Simulation summary

When Ca2CuO3 (space group Immm, No. 71) (+1% strain applied along the [001] axis) is calculated with GGA-PBEsol (remark: without LO-TO splitting), the highest zone-center phonon frequency is 668 cm-1. In the lab, unstrained Ca2CuO3 (Immm) shows a highest zone-centre phonon of 670 cm⁻¹ (powder, FTIR transmission).

We ran r²SCAN on KGaF4 (space group P4/mmm, No. 123) and found that its computed smallest direct gap is 6.767 eV.

When CaPtNiSi2 (space group I-4m2, No. 119) is calculated with GGA-PBEsol (remark: without LO-TO splitting), the highest zone-center phonon frequency is 404 cm-1.

When Zr2PtAl3 (space group P3m1) is calculated with r²SCAN, the density of states within about 0.2 eV of the Fermi level is 0.646 states/eV per atom.

We ran PET-OMat-S (machine-learned potential) on TaTiSn2C4 (space group P3m1, No. 156) and found that its bulk modulus is 140 GPa.

We ran optB88-vdW on BaSrSc2Te6 (space group Cm, No. 8) and found that its volume is 37.7 Å³/atom.

We ran r2SCAN+D3(BJ) on HfTaTiSi6 (space group P2) and found that its density of states within about 0.2 eV of the Fermi level is 0.257 states/eV per atom.

We ran DFT-LDA on CaIrGaAl (space group R3m) and found that its density of states within about 0.2 eV of the Fermi level is 0.395 states/eV per atom and its mean Fermi velocity is 5.474 10⁵ m/s.

When CaNiPdSi2 (space group I-4m2, No. 119) is calculated with HSE12s (remark: without LO-TO splitting), the highest zone-center phonon frequency is 360 cm-1.

When ZrTi3Si4 (space group Cm, No. 8) (-1% strain applied along the [100] axis) is calculated with GGA-PBEsol, the lowest optical phonon at the zone centre (negative if imaginary) is 154.6 cm⁻¹.

When La2SeF2Cl2 (space group R-3m) (+2.4% uniaxial strain along [1-100]) is calculated with rVV10, the computed band gap is 2.46 eV.

We ran TM on AlB4As5 (space group R3m, No. 160) and found that its volume is 15.1 Å³/atom.

We ran r²SCAN on La3FeBi (space group R3m, No. 160) ((0001) plane strained biaxially by +1%) and found that its lattice constant a is 7.502 Å, its lattice constant c is 9.157 Å, its density is 7.607 g/cm³, its mean distance to the nearest neighbour is 2.728 Å, its shortest distance from Bi to its first shell of neighbours is 3.720 Å and its longest distance from Bi to its first shell of neighbours is 3.766 Å.

When HfTaZnGa (space group I-4m2, No. 119) is calculated with HSE, the formation energy is -0.21 eV/atom.

We ran GGA-PBEsol on α-GeTe (space group R3m, No. 160) ([0001], [1-100] shear strain component = +2.25%) and found that its lowest optical phonon at the zone centre (negative if imaginary) is 70.07 cm⁻¹.

We ran HISS on Cd2Ge2AsP3 (space group C2, No. 5) and found that its computed band gap is 1.90 eV.

When Sn3GeSi (space group R3m, No. 160) ([1-100], [0001] shear strain component = +5.4%) is calculated with DFT-LDA, the energy relative to the unstrained cell is 6.917 meV/atom and the shear stress is 1.406 GPa.

When RbSrCO3F (space group P-6m2, No. 187) ((10-10) plane strained biaxially by -1%) is calculated with HSE06+BSE, the binding energy of the lowest direct exciton is 2.047 eV and the refractive index at 589 nm with excitons is 1.617.

When MoGa2Al (space group I4/mmm, No. 139) is calculated with GGA-PBEsol, the formation energy is -0.15 eV/atom.

We ran r2SCAN+rVV10 on CoTeI (space group Pmmn) (+2.4% uniaxial strain along [100], other dimensions held) and found that its density of states within about 0.2 eV of the Fermi level is 0.332 states/eV per atom, its energy relative to the unstrained cell is 5.897 meV/atom and its uniaxial stress, positive in tension is 2.949 GPa.

When TaNbWCu (space group P4mm) is calculated with r2SCAN+SOC, the volume is 16.0 Å³/atom.

We ran GGA-PBEsol on Mg4Pt2SnGe (space group P-6m2) and found that its computed band gap is 0.00 eV.

We ran r2SCAN+D3(BJ) on In3Ga5Se5S3 (space group P3m1, No. 156) (under 4 GPa) and found that its change in volume is -9.210 %.

When ScPdCdZn (space group F-43m, No. 216) is calculated with r²SCAN, the computed band gap is 0.00 eV.

We ran r²SCAN on GaAlP2 (space group P-4m2, No. 115) and found that its lattice constant a is 3.864 Å, its lattice constant c is 5.457 Å, its density is 3.233 g/cm³, its mean distance to the nearest neighbour is 2.365 Å and its shortest distance from Ga to another atom is 2.367 Å.

When Sr2KTl3O4 (space group Cm, No. 8) is calculated with r2SCAN+D3(BJ), the mean electron effective mass is 0.56 m_e.

We ran HSE on AlB2-type VB2 (space group P6/mmm) (remark: without LO-TO splitting) and found that its highest zone-center phonon frequency is 940 cm-1.

When HgGeF6 (space group R-3, No. 148) is calculated with r²SCAN, the static dielectric constant is 7.1.

We ran DD-RSH-CAM+SOC on Ag2VPO6 (space group C2/m, No. 12) and found that its computed band gap is 4.66 eV.

We ran DFT-LDA on antiperovskite Sr3SnO ((001) plane strained biaxially by +1.2%) (remark: without LO-TO splitting) and found that its highest zone-center phonon frequency is 278 cm-1.

We ran GGA-PBEsol on CuPt-type PdAg and found that its volume is 15.5 Å³/atom.

We ran GGA-PBEsol on MgZn2Se3 (space group P31m, No. 157) and found that its long-wavelength refractive index (mean over directions) is 2.522.